Simulation summary

TiCr3 (space group Immm); TM; formation enthalpy 0.07 eV/atom
PdSn2 (space group Fm-3m); DFT (r2SCAN); formation enthalpy -0.35 eV/atom; vs experimental value: PdSn2 (I41/acd): formation enthalpy -0.518 eV per atom (at 300 K, by direct drop calorimetry)
SrRhZnAl2 (space group I4mm); DFT (r2SCAN); formation enthalpy -0.52 eV/atom
Ta4VCN4 (space group P3m1); MACE-MPA-0 (machine-learned potential); formation enthalpy -0.87 eV/atom
Co2NiRu5 (space group I4/mmm); r²SCAN+rVV10; formation enthalpy 0.22 eV/atom
Hf2ZnN (space group Cmcm); PET-OMat-S (machine-learned potential); formation enthalpy -1.06 eV/atom
Co2NiMgN (space group P4/mmm); SCAN (remark: doubtful: it includes the strain energy of another functional's geometry); formation enthalpy -0.19 eV/atom
Td-WSe2 (space group Pmn21); rVV10; formation enthalpy -0.38 eV/atom; vs experimental value: WSe2 (P63/mmc): formation enthalpy -185.5 kJ/mol, or -0.6409 eV/atom (powder, 298.15 K, fluorine combustion calorimetry)
MgZrF6 (space group Fm-3m); SCAN; formation enthalpy -3.98 eV/atom
Ru3Ga (space group Fm-3m); r²SCAN+rVV10 (remark: doubtful: it includes the strain energy of another functional's geometry); formation enthalpy 0.05 eV/atom
Hf3ZrO8 (space group P2/m); DFT (LDA) (remark: doubtful: it includes the strain energy of another functional's geometry); formation enthalpy -3.81 eV/atom
Mg3ZnSe2Te2 (space group R3m); r²SCAN+SOC; formation enthalpy -1.11 eV/atom
Mg2B (space group R-3m); hybrid DFT (HSE06) (remark: doubtful: it includes the strain energy of another functional's geometry); formation enthalpy -0.05 eV/atom
CsRbV2N4 (space group F-43m); DFT-PBEsol; formation enthalpy -0.84 eV/atom
Au3TaSe4 (space group P-43m); DFT (r2SCAN) (remark: doubtful: two programs disagree under PBEsol); formation enthalpy -0.36 eV/atom
Mg2LaYZn4In2 (space group C222); PET-OMat-S (machine-learned potential); formation enthalpy -0.33 eV/atom
CaB2Se4 (space group Cccm); hybrid DFT (HSE06); formation enthalpy -0.75 eV/atom
NaZnCdGaO4 (space group I-4); RPA@r²SCAN (remark: doubtful: the k-mesh, or the interpolation on it, may be too coarse); formation enthalpy -1.79 eV/atom
MgLa2TiO6 (space group C2/m); vdW-DF2 (remark: doubtful: it includes the strain energy of another functional's geometry); formation enthalpy -3.62 eV/atom
LiICl2 (space group P6_3/mmc); rMS-RPBEl; formation enthalpy -0.88 eV/atom
Ra2Cu4AsP3 (space group Amm2); r²SCAN+rVV10; formation enthalpy -0.57 eV/atom
Al7P2As2Sb3 (space group R3m); DFT-PBEsol; formation enthalpy -0.28 eV/atom
InTaO4 (space group Cmmm); hybrid DFT (HSE06); formation enthalpy -2.40 eV/atom
Ni4InSn7 (space group P-43m); DFT-PBEsol; formation enthalpy -0.23 eV/atom